Simulation summary

Crystal; Symmetry; System; Functional; Remark; Result; experimental value
In7Pt3; Im-3m; -; r2SCAN; -; magnetic moment 0.00 Bohr magnetons per atom; -
YZr4N4; I4/m; -; r2SCAN; -; "crystal density 6.71 g/cc; E_hull (compound itself excluded from the hull) 36 meV per atom; E_coh 6.84 eV atom⁻¹; DOS at the Fermi level 0.34 per eV per atom"; -
KNb5Te8; C2/m; -; r²SCAN+rVV10; -; atomic volume 25.6 Å³/atom; -
Y3Ge6N11; P4bm; -; r2SCAN; -; calculated Kane energy at the minimum direct band gap 0.00 eV; -
ZnCa2Te2S; Cmc21; temperature: 300, mass of: Te, mass: 57.4; Boltzmann equation in r²SCAN, with Te's mass set to 57.4; -; "share of κ_lat due to interband phonon tunnelling at 300 K (r2SCAN, Boltzmann equation, mass substitution on one element) 8.04 %; four-phonon contribution to the total scattering rate of heat-carrying phonons at 300 K with one element's mass modified (BTE, r2SCAN) 9.3 %; mean free path above which phonons carry half of the heat at 300 K (Boltzmann transport equation, r²SCAN, altered mass for one element) 35.2 nm; κ_L along a at 300 K (BTE, r2SCAN, one element's mass modified) 2.43 W/m-K; b-axis lattice thermal conductivity at 300 K (BTE, r2SCAN) with the atomic mass of one element changed 2.59 W/m-K; κ_ph ∥ c (300 K, phonon BTE, DFT-r2SCAN, modified mass for one element) 3.70 W/m-K"; -
CdAs2; I4122; carriers: holes; a model fitted to full electron-phonon transport (PBEsol, on bands fitted to HSE06's, with spin-orbit coupling); -; peak directionally averaged thermoelectric power factor for holes, predicted by a model fit to full matrix elements 15 μW/(cm K²); -
Th2Pt3Al5; Cmc21; -; isotropic Eliashberg theory in r²SCAN; -; superconducting critical temperature T_c (isotropic Migdal–Eliashberg, r2SCAN) 0.0 K; -
ReSc3O; C2/m; -; r2SCAN; -; "crystal density 6.91 g/cc; E_hull (compound itself excluded from the hull) 21 meV per atom; E_coh 5.87 eV atom⁻¹; DOS at the Fermi level 0.54 per eV per atom"; -
1T-RhTe2; P-3m1; -; vdW-DF-cx; -; atomic volume 23.6 Å³/atom; RhTe2 (Pa-3): volume = 22.27 Å³/atom (diffraction)
InZnSr3; Cmcm; -; r2SCAN; -; "crystal density 4.05 g/cc; E_hull (compound itself excluded from the hull) 40 meV per atom; E_coh 2.16 eV atom⁻¹; DOS at the Fermi level 0.69 per eV per atom"; -
Y4BSe3; R-3m; -; r²SCAN+rVV10; -; formation energy per atom -1.61 eV atom⁻¹; -
FeMnY2O6; P21/c; -; r²SCAN+U; without scattering by spins; "a-axis lattice thermal conductivity κ_lat at 300 K (r2SCAN+U, phonon BTE) 4.30 W/m-K; lattice thermal conductivity along the b axis at 300 K (BTE, r2SCAN+U) 3.56 W/m-K; lattice thermal conductivity along the c axis at 300 K (BTE, r2SCAN+U) 5.18 W/m-K; maximum directional κ_L at 300 K from the r2SCAN+U phonon Boltzmann transport equation 5.29 W/m-K; r2SCAN+U BTE mean phonon thermal conductivity at 300 K neglecting phonon-isotope scattering 4.35 W/m-K"; -